Simulation summary

When LaOH [Fddd] is calculated with PBE, the volume is 18 Å³/atom. When ordered Cd₀.₇₅Zn₀.₂₅Se₀.₅Te₀.₅ [No. 156] is calculated with PBE, the volume is 31 Å³/atom. We ran PBE on TiO [No. 221] and found that its volume is 11 Å³/atom. When TiO (Fm-3m) is measured, the volume is 9.89 Å³/atom (diffraction). We ran MACE-MPA-0 (machine-learned potential) on PdCo [P-6m2] and found that its volume is 13 Å³/atom. When wurtzite ZnS [No. 186] (-2% (0001) biaxial strain) is calculated with PET-OMat-S (machine-learned potential), the volume is 20 Å³/atom. In the lab, unstrained ZnS (P63mc) shows a volume of 19.81 Å³/atom (diffraction). When CdIn₂HfO₆ [No. 187] is calculated with PBE, the volume is 14 Å³/atom. We ran PET-OMat-S (machine-learned potential) on W₂MoO₉ [No. 164] (+1.2% (11-20) biaxial strain) and found that its volume is 14 Å³/atom. We ran PBEsol on FeSb₂S₄ [No. 62] (remark: doubtful) and found that its volume is 19 Å³/atom. In the lab, it shows a volume of 21.77 Å³/atom (diffraction). We ran PBEsol on FeCoSi4 [R-3m] (at 5 GPa) and found that its volume is 12 Å³/atom. When TiWO₂ [No. 174] is calculated with PET-OMat-S (machine-learned potential), the volume is 12 Å³/atom. When CsAuBr2Cl [Cm] (at 2 GPa) is calculated with PBE, the volume is 32 Å³/atom. We ran optB88-vdW on NiWO₄ [No. 65] (alternating spin-up and spin-down (110) planes) and found that its volume is 11 Å³/atom. When NiWO4 (P2/c) is measured, the volume is 10.65 Å³/atom (diffraction). We ran PBE on TaNbC2 [P-6m2] (+1.6% biaxial strain in the (0001) plane) and found that its volume is 14 Å³/atom. When Y₄Fe₉Si₅ [No. 160] is calculated with PBE, the volume is 15 Å³/atom. When TaSiC₂ [No. 156] (ordering with P3m1 symmetry, 38% of pairs unlike) is calculated with SevenNet-0 (machine-learned potential), the volume is 12 Å³/atom. When ordered CdS₀.₈Se₀.₂ [No. 8] is calculated with r2SCAN, the volume is 26 Å³/atom.